DFT results

G₀W₀@r2SCAN gives C2 Li1 Si1 in I4̄m2 a G0W0-corrected r2SCAN minimum direct band gap of 3.31 eV and a lowest direct bandgap relative to the fundamental bandgap (one-shot GW from r2SCAN) of 0.00 eV.
r²SCAN gives Cu3Zn in Pm-3m (spin-orbit: if heavy) a 300 K resistivity of 8-nm-wide square nanowires from r2SCAN, corrected for spin-orbit interaction where applicable of 11.4 μΩ cm.
r2SCAN+rVV10 gives the (1 1 1̄) face of Cs1 Ge1 H3 in P2₁/m a surface energy of 0.2 J/m2.
r²SCAN gives Al2 Li1 Pr1 Zn2 in Cmmm a crystallographic density Dx of 5.00 g/cc, a ΔE vs. competing phases of 65 meV/atom and a DOS at EF of 0.30 per eV per atom.
r²SCAN gives GaSiCN in I212121 a theoretical band gap Eg of 2.0 eV.
r2SCAN+rVV10 gives HgGeSe in P21/m a width of the spectral range with hyperbolic behavior of 0.07 eV, a CIELAB chroma C*ab of 2, a perceptual lightness L* of 77, an a* (+ red, − green) of -2, a CIE 1976 colour parameter b* of -1 and a lowest of the three principal plasma energies of 2.42 eV.
r2SCAN+rVV10 predicts that Ge1 Pb3 Te4 in I4̄3m has an εs of 125.
r2SCAN+rVV10 gives Ga1 Ge1 P1 Si1 in Pmn2₁ a crystallographic density Dx of 4.07 g/cc and a crystal binding energy relative to isolated atoms of 4.10 eV per atom.
r²SCAN gives Mo5 O8 Sr1 in P2₁/c a crystallographic density Dx of 7.08 g/cc, a ΔE vs. competing phases of -74 meV/atom and a crystal binding energy relative to isolated atoms of 5.93 eV per atom.
perturbation theory (r2SCAN) gives copper antimony ditelluride in Pnma (temperature: 600, bands: hse06, carriers: holes, doping: 19) an ε∞ (AMSET input) of 20.1.
Boltzmann equation in r2SCAN predicts that spinel magnesium chromite (temperature: 300) has a mean relative spectral width of the phonon modes at 300 K from Boltzmann transport theory at the r²SCAN level of 0.46 % and a fraction of the phonon thermal conductivity carried by interband tunneling at 300 K (r2SCAN BTE) of 1.40 %.
r²SCAN predicts that NaZrSe2 in R-3m has a magnetization M of 0.0 Bohr magnetons per atom.
G₀W₀@r2SCAN, before the exciton gives Ge1 Ir1 Se1 in P2₁/c a theoretical G₀W₀ quasiparticle gap (excitonic effects neglected) of 1.34 eV.
r²SCAN gives Al2 O1 Y6 in Fm3̄m an E_f of -0.9 eV per atom.
phonons alone in r2SCAN, at 300 K predicts that Cu2 Sc2 Si3 in Cmcm has an electron MFP at 300 K (r²SCAN, incl. SOC correction if any) of 10.2 nm and a phonon-limited electrical resistivity at 300 K of 29.28 μΩ cm.
As measured, AgGaTe2 (I-42d) has a band gap of 1.35 eV (chalcopyrite). HSE06 gives silver gallium telluride in I4̄2d a theoretical band gap Eg of 1.2 eV.
r2SCAN+rVV10 gives BiInS in C2/m an E_f of -0.4 eV per atom.
AMSET (on r2SCAN's bands) gives Be1 In2 S4 in Fd3̄m (wavelength: 355, thickness: 2000, diameter: 50, bias: 3, gap: HSE06, bands: semilocal) a μe in the photodiode of 100.0 cm2/V·s and a hole drift mobility in the photodiode of 11.4 cm2/V·s.
r²SCAN gives BiGeTe4 in P-3m1 a magnetization M of 0.0 Bohr magnetons per atom.
HSE06 gives PbSn3Se4 in P21/m a theoretical direct gap Eg^dir of 1.28 eV.
r²SCAN gives cubic double perovskite BYNO an E_f of -3.4 eV per atom.
Experiment gives ZnS (R3m) a volume of 19.85 Å³/atom (15-layer polytype, diffraction). HSE06 predicts that 15R-ZnS in R3m has a mean atomic volume of 20 Å³/atom.
r²SCAN gives La3 Si8 Y1 in P6/mmm a magnetization M of 0.0 Bohr magnetons per atom.
r²SCAN gives the (010) surface of LaB3O6 in P21/c an IP of 6.8 eV.